Computed values

* SnAgTeSe (R3m): DFT (PBE) calculated energy band gap 0.00 eV
* HfZrNb3CN4 (Imm2), -2% biaxial strain in the (001) plane: PET-OMAD-S (machine-learned potential) V/N 10.9 Å3/atom
* SiSn (Cm), +1% biaxial strain in the (001) plane: DFT (PBEsol) V/N 21.3 Å3/atom
* GeCrTe3, free-standing 2D crystal, in-plane ε_xx = ε_yy = +3.2%: DFT (PBEsol) maximum spin magnetic moment on a single atom 3.032 Bohr magnetons, strain-induced change in total energy 17.99 meV/atom, mean in-plane 2D stress (positive = tensile) 2.155 N/m
* V2Ir3Cu3 (P-4m2), at 20 GPa: DFT (PBEsol) volume strain ε_V -6.551 %
* Co2GeSi (P21/m): SevenNet-0 (machine-learned potential) V/N 12.4 Å3/atom
* GeSi4 (R3m), (0001) plane strained biaxially by +1.5%: DFT (PBE) m_h* (harmonic average over directions) 0.204 mₑ
* Cr5Te8 (C2/m): DFT-LDA V/N 22.2 Å3/atom
* AlY4InN6 (P3m1): DFT (PBEsol) electron band mass 0.29 mₑ
* Heusler ZnCo2Ge: MACE-MPA-0 (machine-learned potential) V/N 11.9 Å3/atom
* HfSnO4 (I41/a), keeping the SnGeO4 lattice: DFT (PBEsol) calculated energy band gap 3.55 eV
* Co2AlGa (Fm-3m), on the lattice of Co2MnGa: r2SCAN meta-GGA net spin moment 0.10 μ_B/atom
* dicalcium cuprate (Immm): PW91 (remark: doubtful: it includes the strain energy of another functional's geometry) enthalpy of formation -2.19 eV atom⁻¹
* NiFeB2 (Pmc21), ε_[010] = +0.8%, uniaxial: DFT-LDA (remark: doubtful) density of electronic states g(E) within roughly 0.2 eV on either side of the Fermi level 0.234 states/eV per atom
* Pd2Pt2GeSi3 (Pm): optB86b-vdW calculated energy band gap 0.00 eV
* Ge3Si3N8 (Pm), (100) plane strained biaxially by -1%: DFT (PBEsol) maximum first-shell bond length around nitrogen 1.850 Å, strain along the (100) plane normal 0.819 %
* nickel oxide (R-3m), (0001) plane strained biaxially by +3%: DFT (PBEsol) maximum spin magnetic moment on a single atom 1.330 Bohr magnetons, strain-induced change in total energy 11.36 meV/atom, mean in-plane stress σ_∥ (positive = tensile) 7.449 GPa; vs experiment: unstrained NiO (rhombohedral, R-3m): ordered moment = 2 μB (for Ni, neutron diffraction)
* MoWS4 (R3m), (0001) plane strained biaxially by +2.25%: GFN1-xTB (tight binding) m_h* (harmonic average over directions) 0.594 mₑ, strain-induced change in total energy 11.20 meV/atom, mean in-plane stress σ_∥ (positive = tensile) 4.496 GPa
* sodium iodide (I41/amd): PBE+D3(BJ) enthalpy of formation -1.39 eV atom⁻¹; vs experiment: NaI (Fm-3m): formation enthalpy = -287.9 kJ/mol, or -1.492 eV/atom (298 K, thermochemical table)
* BaSrZr2O6 (Amm2): optB88-vdW electron band mass 0.59 mₑ
* IrBa2O4 (I4/mmm): DFT-LDA lowest zone-centre optic mode frequency (negative when imaginary) 99.06 1/cm
* C5Si (P3m1): non-SCC DFTB+LJ (tight binding) V/N 7.8 Å3/atom
* SnSi3 (P-4m2): DFT-LDA (remark: without LO-TO splitting) highest-frequency Γ mode without LO–TO splitting 465 1/cm
* fluorite calcium fluoride, ε_[001] = -0.5%, uniaxial: DFT (PBE) (remark: without LO-TO splitting) highest-frequency Γ mode without LO–TO splitting 312 1/cm; vs experiment: unstrained CaF2 (fluorite, Fm-3m): highest zone-centre phonon = 320 cm⁻¹ (Raman spectroscopy)
* GaInN2 (P3m1), (10-10) plane strained biaxially by +1%: DFT (PBEsol) calculated smallest valence-to-conduction band gap at the same k-point 0.163 eV; vs experiment: In0.5Ga0.5N (alloy, wurtzite, P63mc): band gap = 1.75 eV (film, 295 K, optical absorption)
* SnSi3C2Ge2 (P3m1): GFN1-xTB (tight binding) V/N 15.9 Å3/atom
* SnGe (Pmma), under +2.25% shear between [100] and [010]: PBE+D3 calculated energy band gap 0.00 eV
* TaW (Pm-3m): MACE-MPA-0 (machine-learned potential) Voigt–Reuss–Hill shear modulus 94.44 GPa, Young's modulus E in the Hill approximation 255.9 GPa, c11 469.6 GPa, c12 206.8 GPa, c44 75.51 GPa, ν_H 0.355
* Co4NbTi (R-3m): DFT-LDA calculated energy band gap 0.00 eV
* Hf2NbSiO8 (P-4m2), at 1.5 GPa: DFT (PBE) (remark: doubtful) density of electronic states g(E) within roughly 0.4 eV on either side of the Fermi level 0.225 states/eV per atom
* Bi2AuAgBa2 (P-6m2), under uniaxial strain of -3% in the [0001] direction, other dimensions fixed: PET-OMat-S (machine-learned potential) (remark: without LO-TO splitting) highest-frequency Γ mode without LO–TO splitting 119 1/cm
* CaFeCO2 (P4/mmm), on the lattice of SrFeCO2: DFT (PBE) mean NN distance 2.090 Å, mean bond length between the Ca site and its 12 nearest neighbours 2.777 Å